Computed values

SnSi2C3 (space group Imm2), (100) facet, 6.5 Å film by LDA → calculated smallest direct gap 0.688 eV
Sr2N (space group R-3m), (11-20) facet, 7.7 Å film by GGA-PBE → surface energy σ 0.51 J/m^2
NbW2S4Se2 (space group Cm), 2D slab, 2 layers by r²SCAN+rVV10+SOC → average DOS within approximately ±0.2 eV of the Fermi level 0.323 states/eV per atom
ordered Ga1.5Al0.5O3 (space group Cm), neutral oxygen vacancy defect (Vac_O) (site 5 of 6), 30-atom cell, from the pure elements by LAK (remark: doubtful: it includes the strain energy of another functional's geometry) → formation energy E_f 5.44 eV
GaN, neutral gallium vacancy defect (Vac_Ga), 36-atom cell by GGA-PBEsol (remark: doubtful: the moment doesn't fit the electron count, so bands are partly filled on this k-mesh) → total magnetic moment per cell 1.417 μB, largest single-site spin moment (m_max) 0.461 μB
CsAg2Cl2I (space group P2_1/m) by GGA-PBEsol → avg. distance from I to its 4 NNs 2.868 Å
MgCd2ZnS4 (space group P3m1), neutral S vacancy (next to 3 Cd and 1 Zn), 32-atom cell, from the pure elements by MACE-MPA-0+D3(BJ) (machine-learned potential) → formation energy E_f 2.83 eV
rhombohedral NaNbO3 (space group R3c) by GGA-PBE → cell volume per atom 12.5 Å³/atom [measured: volume 11.93 Å³/atom (84 K, diffraction)]
SnGe2SeTe2 (space group P3m1), neutral tellurium vacancy defect (Vac_Te) (6-fold site), 24-atom cell, from the pure elements by r²SCAN → formation energy E_f 1.88 eV
FeCo6 (space group R-3m), (11-20) facet, 4.9 Å film by GGA-PBEsol → magnetic moment 1.87 μB per atom
ordered Hf0.5Zr0.5S2 (space group P-3m1) by PBE+D3(BJ) → cell parameter a 3.625 Å, length of lattice vector c 11.48 Å, mass per unit volume 5.060 g/cm^3, average nearest-neighbor distance 2.549 Å, avg. distance from Zr to its 6 NNs 2.554 Å
InBi (space group P4/nmm) by GGA-PBE → cell volume per atom 31.1 Å³/atom [measured: volume 29.88 Å³/atom (diffraction)]
GeSc2Se2Te2 (space group Imm2), (100) facet, 8.4 Å film by GGA-PBEsol → surface energy σ 0.32 J/m^2
CaPbF4 (space group R-3m), neutral calcium vacancy defect (Vac_Ca), under -1% of biaxial strain in the (0001) plane ({111} on the underlying cubic axes), 24-atom cell, from the pure elements by GGA-PBEsol → formation energy E_f 9.99 eV
Ni3Fe, (111) film, about 8 Å thick, with Pt for the outermost Ni by revPBE → magnetic moment 1.07 μB per atom
HfGeSiN4 (space group I2_12_12_1) by GGA-PBEsol (remark: doubtful) → E_form -0.89 eV/atom